Simulation summary

BiZr2Y2Sb [I4mm, tetragonal] by GGA-PBEsol -> volume 25.0 Å³ per atom
BiSnCaBaO6 [F-43m, cubic], pressure: 9 GPa by GGA-PBEsol -> volume 14.1 Å³ per atom
NbTa2Te4 [Pm, monoclinic] by optPBE-vdW -> volume 26.6 Å³ per atom
SnCs2ClBr5 [I4mm, tetragonal] by TPSSh -> volume 39.2 Å³ per atom
Al5PdY [P4/mmm, tetragonal] by BLYP -> volume 19.6 Å³ per atom
LiIrSe2 [P-3m1], at 4 GPa by vdW-DF-cx -> volume 17.2 Å³ per atom
Al2GaN3 [Imm2, orthorhombic] by GGA-PBEsol -> volume 10.8 Å³ per atom
Mo13Nb3 [Amm2, orthorhombic], pressure: 20 GPa by HSE -> volume 14.8 Å³ per atom
SnHgAg2Se4 [Pmn21, orthorhombic], +2% strain applied along the [010] axis by r²SCAN -> volume 28.4 Å³ per atom; vs experiment: unstrained SnHgAg2Se4 (Pmn21): volume = 27.13 Å³/atom (diffraction)
GeSb2Te4 [R3m, rhombohedral], +2.4% strain applied along the [11-20] axis by rev-vdW-DF2 -> volume 32.0 Å³ per atom
ordered ZnPbAs1.5P0.5 [C2, monoclinic] by r²SCAN -> volume 25.9 Å³ per atom
ordered In0.5Ga0.5As0.25Sb0.75 [R-3m, rhombohedral] by HSE12s -> volume 24.5 Å³ per atom
ordered In0.4Ga0.6P [Imm2, orthorhombic], -1.6% (100) biaxial strain by HSE -> volume 21.9 Å³ per atom
RuW4Nb2Ta [R-3m, rhombohedral] by GGA-PBEsol -> volume 16.0 Å³ per atom
Cu3Au-type SnNi3 by r²SCAN -> volume 12.6 Å³ per atom; vs experiment: volume = 13.03 Å³/atom (diffraction)
Zn3Hg2MgTe6 [P3m1, trigonal], -3.6% (10-10) biaxial strain by SevenNet-l3i5 (machine-learned potential) -> volume 31.7 Å³ per atom
ordered Cd0.6Hg0.4S [Imm2, orthorhombic] by PET-OMAD-S (machine-learned potential) -> volume 25.0 Å³ per atom
C8H20AuF6N4P [C2/m, monoclinic], pressure: 1 GPa by SevenNet-l3i5+D3(BJ) (machine-learned potential) -> volume 8.9 Å³ per atom; vs experiment: C8H20AuF6N4P (C2/m) at ambient pressure: volume = 9.40 Å³/atom (90 K, diffraction)
SmCsO2 [R-3m, rhombohedral] by GGA-PBEsol -> volume 18.9 Å³ per atom; vs experiment: SmCsO2 (P63/mmc): volume = 19.49 Å³/atom (diffraction)
RbLiH2Br2Cl2 [P1] by r²SCAN -> volume 25.5 Å³ per atom
ordered Ba0.5Sr0.5SO4 [P-3m1, trigonal] by GGA-PBEsol -> volume 16.7 Å³ per atom
rhombohedral LaGaO3 [R-3c], at 3 GPa by r²SCAN -> volume 11.7 Å³ per atom; vs experiment: LaGaO3 (R-3c) at ambient pressure: volume = 11.91 Å³/atom (diffraction)
SnAuAg [F-43m, cubic] by r²SCAN -> volume 22.4 Å³ per atom
Na4Co3IrTe8 [R-3m] by r2SCAN+rVV10 -> volume 28.0 Å³ per atom
InCuMgTe3 [Cm, monoclinic] by GGA-PBEsol -> volume 30.8 Å³ per atom
C3H20Cl2N2O5Pt [P-1, triclinic], pressure: 1 GPa by MACE-MPA-0+D3(BJ) (machine-learned potential) -> volume 8.9 Å³ per atom; vs experiment: C3H20Cl2N2O5Pt (P-1) at ambient pressure: volume = 9.32 Å³/atom (150 K, diffraction)
Sn3Ge3Cl16 [P1], +4.5% uniaxial strain along [100] by rVV10 -> volume 26.5 Å³ per atom
Ga3ZnCa [I-4m2, tetragonal] by r²SCAN -> volume 19.1 Å³ per atom
BiInOS2 [P4/nmm] by BEEF-vdW -> volume 20.8 Å³ per atom
PtSn2TaS8 [P3m1, trigonal] by r2SCAN+rVV10 -> volume 21.2 Å³ per atom
rock-salt CaO [Fm-3m] by PET-OMAD-S (machine-learned potential) -> volume 13.5 Å³ per atom; vs experiment: volume = 13.94 Å³/atom (298 K, diffraction)
ordered Mg0.4Cd0.6S0.6Se0.4 [Imm2, orthorhombic], +0.5% strain applied along the [001] axis by HSE -> volume 25.7 Å³ per atom